DFT results

CrMoPd8 (P4/m) was studied in DFT-PBEsol (remark: not the ground state), where its volume per atom equals 14.4 Å³/atom. MoRh2Al (P4/mmm) was studied in DFT-r2SCAN, where its volume per atom equals 13.8 Å³/atom. Within DFT-r2SCAN, Mo3Ni (Pm-3n) is found to have a volume per atom of 14.3 Å³/atom. Within rev-vdW-DF2, CaPt3P (I4mm) is found to have a volume per atom of 17.5 Å³/atom. Within MACE-MPA-0 (machine-learned potential), LiH3N3C3O3Cl (R3m) is found to have a volume per atom of 12.1 Å³/atom. As measured, it has a volume of 11.57 Å³/atom (298 K, diffraction). Rb2LiAgThO4 (Cm) was studied in DFT-r2SCAN, where its volume per atom equals 17.7 Å³/atom. Within DFT-HSE06, Ba2Ir2CoRhB4 (C222) is found to have a volume per atom of 17.0 Å³/atom. Cu2GaAlO4 (Pnnm) was studied in PET-OMAD-S (machine-learned potential), where its volume per atom equals 10.4 Å³/atom. Within DFT-PBEsol, In2Ga3AsSb4 (R3m) is found to have a volume per atom of 29.7 Å³/atom. Within DFT-PBEsol, CsIrS2 (P63/mmc) is found to have a volume per atom of 21.5 Å³/atom. Within optB86b-vdW, LaZnSi (P63/mmc) is found to have a volume per atom of 22.2 Å³/atom. Lu2ScInO (P4/mmm) was studied in optB88-vdW, where its volume per atom equals 19.2 Å³/atom. Within DFT-PBEsol, La6N4TeS (C2/m) is found to have a volume per atom of 21.1 Å³/atom. Within DFT-HSE06, Ti2Mo2C3 (C2/m) is found to have a volume per atom of 11.1 Å³/atom. Within r2SCAN+D3(BJ)-ATM+SOC, TiTeHBr (R3m) is found to have a volume per atom of 18.9 Å³/atom. Within DFT-PBEsol, RbIrS2 (R-3m) is found to have a volume per atom of 20.4 Å³/atom. Within PET-OMat-S (machine-learned potential), Zr2WTi3 (R-3m) is found to have a volume per atom of 18.9 Å³/atom. CS14 (R-3m) (under 3 GPa pressure) was studied in SevenNet-0+D3(BJ) (machine-learned potential), where its volume per atom equals 21.6 Å³/atom. When CS14 (R-3m) at ambient pressure is measured, the volume is 25.30 Å³/atom (diffraction). CdMg3O4 (Cmmm) was studied in vdW-DF-cx, where its volume per atom equals 10.7 Å³/atom. Within HISS, YNi3Cu2 (P6/mmm) is found to have a volume per atom of 13.8 Å³/atom. Hg5BeSe2Te4 (P3m1) was studied in r2SCAN+rVV10, where its volume per atom equals 30.7 Å³/atom. Within DFT-HSE06, InSn (Pmmn) is found to have a volume per atom of 26.8 Å³/atom. zinc blende gallium nitride (F-43m) (under 6 GPa pressure) was studied in DFT (LDA), where its volume per atom equals 11.2 Å³/atom. In the lab, GaN (P63mc) at ambient pressure shows a volume of 11.52 Å³/atom (diffraction). Tl2CdZnF6 (P4/mmm) (under biaxial strain of -1.2% in the (001) plane) was studied in optB88-vdW, where its volume per atom equals 15.7 Å³/atom.